Calculated properties

HSE gives NbFe2In [Fm-3m] a lowest optical phonon at the zone centre (negative if imaginary) of 191.4 cm⁻¹.
GFN1-xTB (tight binding) predicts that ordered InP0.75Sb0.25 [R3m] has a volume of 28.2 Å³/atom.
GGA-PBEsol gives AgZn2AlTe4 [I-42m] (remark: doubtful) a mean electronic relative permittivity of 9.222 and a long-wavelength refractive index (mean over directions) of 3.037.
HSE12s+SOC gives CaLaSe2 [R-3m] a theoretical band gap of 0.00 eV.
GGA-PBEsol predicts that CdO [Fm-3m] (-0.8% biaxial strain in the (001) plane) has a lowest optical phonon at the zone centre (negative if imaginary) of 233.8 cm⁻¹.
r2SCAN+D3(BJ) predicts that Sb2OSTe [C2/m] has a mean electron effective mass of 0.25 m_e.
r2SCAN-L predicts that Ba2HgO2Cl2 [C2/m] (on the lattice of Sr2HgO2Cl2) has a theoretical smallest direct gap of 4.012 eV.
r²SCAN predicts that KRb3Ag4Se4 [I4mm] (remark: without LO-TO splitting) has a highest zone-center phonon frequency of 141 cm-1.
GW (G0W0 from HSE06) gives NaAgF2 [P2_1/m] (+2% [100] uniaxial strain, lateral dimensions fixed) a theoretical band gap of 4.09 eV.
r2SCAN+D4 predicts that AsP [P-3m1] (at 4 GPa) has a theoretical band gap of 0.00 eV. When P0.5As0.5 (alloy, Cmce) at ambient pressure is measured, the band gap is 0.26 eV (absorption edge from polarised infrared reflection).
r2SCAN+D3(BJ)-ATM predicts that AlP [P4_2/mnm] (+1.5% equibiaxial strain in (100)) has a volume of 21.5 Å³/atom.
r²SCAN predicts that LaPtSi [I4_1md] (-1% equibiaxial strain in (001)) (remark: without LO-TO splitting) has a highest zone-center phonon frequency of 328 cm-1.